When MnCuPt8 in P4/m is calculated with AM05 (remark: not the ground state), the net magnetization is 0.43 μB/atom.
We ran PET-OMat-S (machine-learned potential) on KNiF2Cl2 in P4/mmm (in the KTiF2Cl2 lattice) and found that its lowest q = 0 optical phonon frequency ν_opt (minus sign if imaginary) is 69.06 cm^-1.
We ran AK13 on YAlWO6 in P312 and found that its direction-averaged optical dielectric constant is 4.002, its direction-averaged n(0) is 2.001 and its optical birefringence (extraordinary minus ordinary) is -0.092.
We ran HSE06 on AcScTeO6 in P312 (uniaxial strain ε = -2% along [0001]) and found that its calculated band gap Eg is 4.86 eV.
When ordered BiSeI0.5Br0.5 in Pm (uniaxial strain ε = +0.8% along [001]) is calculated with HSE06+D3, the calculated band gap Eg is 1.89 eV.
We ran PET-MAD-S 1.6 (machine-learned potential) on Cd6Te5Se in P31m and found that its average κL at 300 K is 3.304 W/m-K, its κL (⊥ c, 300 K) is 3.152 W/m-K, its κL,c(300 K) is 3.608 W/m-K and its average κL at 300 K (isotopically pure) is 3.329 W/m-K.
When zinc-blende ZnSe in F-43m is calculated with LDA, the B0 is 72 GPa. Measurements on it find a bulk modulus of 64.57 GPa.
We ran PET-OMat-S (machine-learned potential) on Rb2K2BeAsP in R3m (uniaxial strain ε = -1% along [11-20]) and found that its cell volume per atom is 36.1 Å³ per atom.
We ran SG4 on ordered Sn0.25Ge0.75S0.5Se0.5 in R3m (pressure: 1.5 GPa) and found that its cell volume per atom is 20.6 Å³ per atom.
When NbMoCN in P-6m2 is calculated with WC, the mean density of states in a window of roughly ±0.2 eV centred on EF is 0.328 states/eV per atom.
We ran r2SCAN+D3(BJ) on Li2BiSbSe4 in P2/m and found that its formation enthalpy is -0.78 eV per atom.
We ran rVV10 on TiSnPtS6 in R3 (pressure: 8 GPa) (remark: without LO-TO splitting) and found that its maximum zone-center phonon frequency (no LO-TO splitting) is 339 cm^-1.
We ran r2SCAN on Rb2LiBi in Cmcm (remark: without LO-TO splitting) and found that its maximum zone-center phonon frequency (no LO-TO splitting) is 412 cm^-1.
We ran r2SCAN on ordered Mg0.75Cd0.25S0.25Se0.25Te0.5 in Cm (pressure: 4 GPa) and found that its cell volume per atom is 27.2 Å³ per atom.
We ran r2SCANh on Pb2Sn2HgSe5 in Cm and found that its calculated minimum vertical band gap is 1.057 eV.
When ordered Cs0.75Rb1.25S in Pm is calculated with LDA, the me* is 0.29 m0.
When V4NbB4 in I4/m (in the V4NbC4 lattice) is calculated with PET-OMat-S (machine-learned potential), the lowest q = 0 optical phonon frequency ν_opt (minus sign if imaginary) is 183.1 cm^-1.
When orthorhombic BeSiN2 in Pna21 (+0.8% biaxial strain in the (001) plane) is calculated with GW (G₀W₀@r2SCAN), the calculated band gap Eg is 7.02 eV.
We ran r2SCAN on Ta6CN5 in P-6m2 and found that its room-temperature resistivity is 24.4 micro-ohm cm.
When BaTiN2 in P4/nmm (in the BaHfN2 lattice) is calculated with PBEsol+DMFT, the maximum long-time d-shell magnetic moment in the paramagnetic phase is 0.000 Bohr magnetons and the maximum equal-time d-shell moment is 1.381 Bohr magnetons.
When strontium gallium tantalate in C2/m is calculated with MACE-MPA-0 (machine-learned potential), the cell volume per atom is 12.7 Å³ per atom. In experiments on Sr2GaTaO6 (I4/m), the volume is 12.27 Å³/atom (298 K, diffraction).
When Ti6O in P-31m is calculated with HSE06, the cell volume per atom is 15.0 Å³ per atom. When it is measured, the volume is 15.43 Å³/atom (diffraction).
We ran PBEsol+DMFT on CaNi4O8 in R-3m (-1% uniaxial strain along [0001]) and found that its maximum long-time d-shell magnetic moment in the paramagnetic phase is 1.768 Bohr magnetons and its maximum equal-time d-shell moment is 1.836 Bohr magnetons.
We ran PBEsol+DMFT on ZrNbSe4 in I-4m2 and found that its calculated band gap Eg is 0.00 eV.